BaSr<sub>2</sub>NiS<sub>2</sub>O<sub>2</sub> in P1 by GGA-PBEsol -> average volume per atom 22.1 Å3/atom
VRu2 in Immm, +1.6% biaxial strain in the (100) plane by r2SCAN meta-GGA -> average volume per atom 13.7 Å3/atom
Nb<sub>6</sub>InBi in Pm-3 by GGA-PBEsol -> average volume per atom 18.5 Å3/atom
BaSrPt<sub>2</sub>Ga<sub>2</sub> in P-3m1 by HSE06 hybrid DFT -> average volume per atom 25.7 Å3/atom
Sn<sub>4</sub>SSe<sub>2</sub>Te in P2/m by HSE06 hybrid DFT -> average volume per atom 27.8 Å3/atom
B31 NiSi, +2% biaxial strain in the (100) plane by r2SCAN meta-GGA -> average volume per atom 12.2 Å3/atom; vs experiment: unstrained NiSi (Pnma): volume = 12.15 Å³/atom (diffraction)
Au<sub>2</sub>CuAgIn<sub>8</sub> in I4/mmm by r2SCAN+SOC -> average volume per atom 22.8 Å3/atom
Mg<sub>2</sub>AuCu in P4/mmm by r2SCAN+rVV10 -> average volume per atom 16.2 Å3/atom
Sr<sub>2</sub>AlNbO<sub>6</sub> in I4/m, +2.4% uniaxial strain along [110] by GGA-PBEsol -> average volume per atom 11.8 Å3/atom
rock salt ZrN by rSCAN -> average volume per atom 12.0 Å3/atom; vs experiment: volume = 11.99 Å³/atom (diffraction)
LiSrZnF<sub>6</sub> in P312, +1.5% biaxial strain in the (0001) plane by MACE-MPA-0 (machine-learned potential) -> average volume per atom 14.4 Å3/atom
AlBN<sub>2</sub> in Pm, at 10 GPa by r2SCAN+rVV10 -> average volume per atom 7.8 Å3/atom
Fe4RuIrAl6 in I4/mmm by GGA-PBEsol -> average volume per atom 12.1 Å3/atom
CSi<sub>9</sub> in R3m by PET-MAD-S 1.6 (machine-learned potential) -> average volume per atom 18.1 Å3/atom
WGe<sub>2</sub> in I4/mmm by PET-OMAD-S (machine-learned potential) -> average volume per atom 14.9 Å3/atom
Nb<sub>2</sub>Ti<sub>2</sub>GeSi in P4mm by HSE06 hybrid DFT -> average volume per atom 15.9 Å3/atom
Ca<sub>2</sub>SiO<sub>4</sub> in Fddd by rigid-ion Morse (force field) -> average volume per atom 13.4 Å3/atom; vs experiment: Ca2SiO4 (P21/c): volume = 12.32 Å³/atom (diffraction)
InGa2AlSb4 in P3m1 by DFT-LDA -> average volume per atom 29.4 Å3/atom
HfNH in F-43m by MN15 -> average volume per atom 9.8 Å3/atom
Ti<sub>6</sub>In<sub>2</sub>CN in Fm-3m by GGA-PBEsol -> average volume per atom 14.5 Å3/atom
rock salt GaTe in Fm-3m, -2% uniaxial strain along [111] by HISS+SOC -> average volume per atom 25.0 Å3/atom; vs experiment: unstrained GaTe (C2/m): volume = 29.94 Å³/atom (diffraction)
KSnSe<sub>2</sub>S in P-1 by r2SCAN meta-GGA -> average volume per atom 30.8 Å3/atom
MgGeN<sub>2</sub> in I-42d by r2SCAN+D3(BJ)-ATM -> average volume per atom 11.6 Å3/atom
Sr<sub>2</sub>ZnGe<sub>3</sub> in Cm by GGA-PBEsol -> average volume per atom 23.0 Å3/atom